Calculated properties

crystal; space group; theory; average volume per atom [Å^3/atom]; experiment
CoAl2O4; Fd-3m; r2SCAN+U; 10; -
GdMgAlO4; Pnma; r2SCAN meta-GGA; 10; -
Ba3NTe; No. 221; r2SCAN meta-GGA; 33; -
ThUPt2 intermetallic; No. 59; r2SCAN meta-GGA; 24; -
calcium iridium germanide Ca2IrGe3; No. 191; DFT (PBEsol); 21; -
magnesium ruthenium hydride Mg2RuH6; No. 225; r2SCAN+rVV10; 8; -
NH4KC2O4·H2O; No. 2; r2SCAN+rVV10; 10; -
Ba2Pt2Al intermetallic; No. 43; r2SCAN meta-GGA; 27; -
NiCuZnGa intermetallic; No. 216; r2SCAN meta-GGA; 12; -
gallium tantalum oxide GaTaO4; No. 12; r2SCAN meta-GGA; 12; -
scandium iron tin germanide ScFe6Sn5Ge; No. 187; r2SCAN meta-GGA; 17; -
ScMgZrNb2Al5; No. 166; r2SCAN meta-GGA; 18; -
barium palladium boride Ba12Pd23B; No. 156; r2SCAN meta-GGA; 22; -
SiBCP; No. 160; r2SCAN+rVV10; 11; -
Ge17P6Te3; No. 167; r2SCAN+rVV10; 21; -
Sr5O2(AsO3)(AsO4); No. 4; HSEsol; 17; -
Mg2SiO4; No. 227; r2SCAN+rVV10; 9; volume 9.36 Å³/atom (diffraction)
BaPd2GeSi; No. 9; r2SCAN meta-GGA; 22; -
Ac2C2N; No. 12; r2SCAN+rVV10; 20; -
B37N35; No. 8; r2SCAN meta-GGA; 9; -
CuNiO2; C2/m; r2SCAN+U+rVV10; 9; -
KPtBi intermetallic; No. 139; r2SCAN+rVV10; 29; -
Ca2SiS4; Pnma; r2SCAN meta-GGA; 25; -
ZrO(SeO3); Pnma; r2SCAN+rVV10; 15; -
K3Au intermetallic; No. 64; r2SCAN+rVV10; 47; -
Mg15TeSe2S12; No. 44; r2SCAN meta-GGA; 19; -
copper chromium sulfide Cu3CrS4; No. 215; r2SCAN meta-GGA; 19; -
La3Ir2Cu intermetallic; No. 62; r2SCAN meta-GGA; 25; -
Ta3Cd intermetallic; No. 12; r2SCAN meta-GGA; 19; -
Li2In; P-3m1; r2SCAN meta-GGA; 19; -
indium gallium fluoride InGaF4; No. 62; r2SCAN meta-GGA; 14; -
rubidium scandium hafnium telluride RbScHf2Te6; No. 162; r2SCAN+rVV10; 38; -